Calculated properties

According to LDA, ThPt3 [Pm-3m] has a formation energy of -1.07 eV per atom. At the SevenNet-l3i5 (machine-learned potential) level, K2NiO2 [I4/mmm] (biaxially strained by -2.4% in the (001) plane) shows a volume of 20.0 Å³ per atom. Experimentally, unstrained K2NiO2 (I4/mmm) has a volume of 20.06 Å³/atom (diffraction). According to MACE-MPA-0 (machine-learned potential), Sc2Y2AlN5 [R3m] has a formation energy of -1.61 eV per atom. At the GLLB-SC level, Ga2TeSe [P3m1] (0% unlike-species pairs, P3m1 ordering) shows a calculated band gap of 0.86 eV. As measured, GaTe0.5Se0.5 (alloy, monoclinic, C2/m) has a band gap of 1.8 eV (nanostructure, photoluminescence). At the PBEsol level, Y5Sb3 [P63/mcm] (+2% uniaxial deformation along [1-100]) shows a mean transverse strain of -0.527 %. At the PBEsol level, tetragonal GeO2 (at 12 GPa) shows a lattice constant a of 4.341 Å, a lattice constant c of 2.863 Å, a density of 6.440 g/cm³, a mean distance to the nearest neighbour of 1.867 Å, a shortest distance from O to its first shell of neighbours of 1.867 Å and a longest distance from O to its first shell of neighbours of 1.871 Å. As measured, GeO2 (P42/mnm) at ambient pressure has a = 4.396 Å (298 K, X-ray powder diffraction). As measured, GeO2 (rutile structure, P42/mnm) at ambient pressure has a density of 6.279 g/cm³ (298 K). At the PBE level, LaYLu2O6 [Pm] shows a hole mass (harmonic mean over directions) of 1.112 m_e. According to PW91, tetragonal LaOF [P4/nmm] has a volume of 16.2 Å³ per atom. Measurements on it find a volume of 16.32 Å³/atom (diffraction).